Pr3O4Br in No. 63, element: O, site: O2 by BSE on r2SCAN → depth of the O K edge's first peak under the conduction band by the Bethe-Salpeter equation 0.6 eV, linear dichroism of the O K edge 1.83 Mb
Ga4Cr2O9 in No. 165 by r²SCAN → largest atomic moment 2.39 μB, magnetisation 0.00 T, lead of parallel spins over the best other order -28 meV per magnetic atom
KGdCuO3 in C2/m by r2SCAN+U → energy of formation -2.28 eV/atom
ordered Mg0.75Cd0.25S in No. 215 by r²SCAN → electronic permittivity by r2SCAN 4.14
Sc3SbTe3 in No. 214 by Boltzmann equation in r2SCAN → share of the lattice thermal conductivity that is tunnelling between modes at 300 K by the Boltzmann equation in r2SCAN 8.96 %, mean width of the phonons, as a share of their frequency, at 300 K by the Boltzmann equation in r2SCAN 1.23 %
La3RuIn in P63/mmc by r²SCAN → density 6.98 g/cm³, energy above competing phases -43 meV/atom, cohesive energy 4.60 eV/atom, states at Fermi level 0.49 per eV per atom
Li6TaNbTe8 in P-4m2 by r²SCAN → density 3.79 g/cm³, energy above competing phases 56 meV/atom, cohesive energy 3.43 eV/atom
Fe13Ir3 in No. 221 by r²SCAN → density 10.86 g/cm³, energy above competing phases 0 meV/atom, cohesive energy 5.26 eV/atom, states at Fermi level 0.36 per eV per atom
Hf2Mn3Si in P63/mmc by r²SCAN → density 10.11 g/cm³, energy above competing phases 49 meV/atom, cohesive energy 4.92 eV/atom, states at Fermi level 0.65 per eV per atom
YAlO3 in No. 62, (120)-oriented surface by r²SCAN → surface energy 1.82 J/m2
TiIrSi in No. 62 by r²SCAN → shear modulus 112 GPa, Young's modulus 288 GPa
BaGe2O5 in No. 64 by strained cells' stresses (r2SCAN+rVV10) → longitudinal modulus, as AMSET was given it 212 GPa
LiAsF6·3H2O in No. 186, (11-21)-oriented surface by r2SCAN+rVV10 → surface energy 0.27 J/m2
AlSiS in No. 166 by phonons at Γ and the response to a field (r2SCAN+rVV10) → static permittivity, as AMSET was given it 8.4, polar phonon's effective energy 50 meV
ZnTi3N2 in No. 194, (10-11)-oriented surface by r²SCAN → surface energy 1.90 J/m2
RbSr2BiO5 in No. 14 by r2SCAN+rVV10 → volume 17.5 Å³/atom
Ca2ScTaO6 in No. 14, (10-1)-oriented surface by r²SCAN → ionization energy 6.15 eV
E-phase TiNiSi by r²SCAN → volume 13.0 Å³/atom; vs expt.: volume 13.19 Å³/atom (diffraction)
Sb2OSe2 in No. 12 by r2SCAN+rVV10 → density 5.77 g/cm³, energy above competing phases 6 meV/atom, cohesive energy 3.42 eV/atom
CaB2C2 in I4/mcm by r²SCAN → bulk modulus 142 GPa
CsBi3Se5 in No. 62 by HSE06 → computed least direct gap 1.63 eV
BiPdSe in P213, (100) surface by r2SCAN+rVV10 → surface energy 0.71 J/m2
HfTa3C4 in No. 221 by r²SCAN → phonon-limited resistivity at 300 K along the best direction in r2SCAN 19.74 μΩ cm, ratio of the highest to the lowest resistivity by direction in r2SCAN 1.00, phonon-limited resistivity at 77 K by Ziman's formula in r2SCAN 3.19 μΩ cm, rise of the phonon-limited resistivity with temperature at 300 K in r2SCAN 0.396 % per K, Drude lifetime of the electrons at 300 K in r2SCAN 4.5 fs, plasma energy in r2SCAN 7.43 eV
stannite Cu2CdSiTe4 in No. 121, (102)-oriented surface by r2SCAN+rVV10 → surface energy 0.51 J/m2
PbC4O4 in No. 140, (310)-oriented surface by r2SCAN+rVV10 → surface energy 0.50 J/m2
perovskite CaHfO3 by evGW0 → computed band gap 7.23 eV
SmPdZn in No. 189 by r²SCAN → shear modulus 28 GPa, Young's modulus 77 GPa
Hf2Sn in No. 194, (21-30)-oriented surface by r²SCAN → work function 3.98 eV
Ba4RhO6 in No. 139 by r²SCAN → bulk modulus 99 GPa
BaBiO3 in Pm-3m by r²SCAN → contrast of the reflectance between polarisations at 633 nm 0 points, mean ε2 of the transitions between bands from 800 to 2500 nm 0.0, mean absorption of a small sphere in water from 700 to 1350 nm 40.8 μm² per μm³, mean absorption of a small sphere in water from 400 to 700 nm 4.3 μm² per μm³
CaSc2Te4 in C2/m by HSE06 → computed least direct gap 1.47 eV
Li3HoSb2 in No. 164 by optB86b-vdW (remark: 4f moments left out) → net moment 0.00 μB/atom